First-principles data

[DFT-PBEsol] FeAl in Pm-3m, +2% biaxial strain in the (110) plane, other dimensions held: mean distance to the nearest neighbour = 2.480 Å, shortest distance from Al to its first shell of neighbours = 2.480 Å, longest distance from Al to its first shell of neighbours = 2.513 Å
[DFT (r2SCAN)] ordered TiPtSi0.5Ge0.5 in P-4m2, -1.2% uniaxial strain along [100] (remark: without LO-TO splitting): highest zone-center phonon = 341 cm⁻¹
[DFT-PBEsol] Th2Ag in I4/mcm: bulk modulus = 82 GPa
[SCAN] Nb2GeO2, sheet: density of states within about 0.2 eV of the Fermi level = 0.590 states/eV per atom
[PBE+D3(BJ)] TaWSe2S2 in P3m1: density = 8.399 g/cm³, mean distance to the nearest neighbour = 2.479 Å, lattice constant a = 3.290 Å, lattice constant c = 12.38 Å, mean distance from the Ta site to its 6 nearest neighbours = 2.515 Å
[PET-MAD-S 1.6 (machine-learned potential)] MoTe2, isolated sheet: mean in-plane Young's modulus of the sheet = 85.90 N/m
[SevenNet-l3i5 (machine-learned potential)] Ta2TiCo9 in P-3m1, +2.4% uniaxial strain along [0001]: volume = 12.1 Å³ per atom
[PET-MAD-S 1.6 (machine-learned potential)] CuAu-ordered GaSb0.5As0.5 in P-4m2: volume = 25.8 Å³ per atom
[DFT-PBE] trigonal Se in P3121: density = 4.439 g/cm³, mean distance to the nearest neighbour = 2.402 Å, lattice constant c = 5.046 Å, mean distance from the Se site to its 2 nearest neighbours = 2.402 Å; vs experimental value: density = 4.79 g/cm³ (α, blue, hexagonal, 293 K), a = 4.36, c = 4.96 Å (γ)
[r²SCAN+SOC] zinc-blende CdTe, -1% uniaxial strain along [111]: volume = 35.1 Å³ per atom; vs experimental value: unstrained CdTe (F-43m): volume = 34.01 Å³/atom (diffraction)
[PBE+D3] Sn3ZnO4 in Pmm2, +1% biaxial strain in the (001) plane: energy relative to the unstrained cell = 1.565 meV/atom, mean in-plane stress, positive in tension = 1.413 GPa
[SevenNet-0 (machine-learned potential)] AuYSe2 in P3m1 (remark: doubtful: it relaxed to a cell whose proportions differ from the given one's by over 8%; without LO-TO splitting): highest zone-center phonon = 219 cm⁻¹
[DFT (LDA)] MgZn3O4 in Pm, Pm order with 42% unlike pairs: volume = 11.4 Å³ per atom
[PBE+D3] Zn2PCl in P3m1, +2% biaxial strain in the (0001) plane: energy relative to the unstrained cell = 6.883 meV/atom, mean in-plane stress, positive in tension = 2.520 GPa
[PBEsol+U] ilmenite-type MnNiO3 in R-3, +1.6% biaxial strain in the (0001) plane, other dimensions held: magnetic moment = 0.20 μB per atom; vs experimental value: unstrained MnNiO3 (R-3): saturation moment per atom = 0.152 μB (0 K)
[GFN1-xTB (tight binding)] WZ InAs, -0.5% biaxial strain in the (11-20) plane: lowest optical phonon at the zone centre (negative if imaginary) = 11.37 cm⁻¹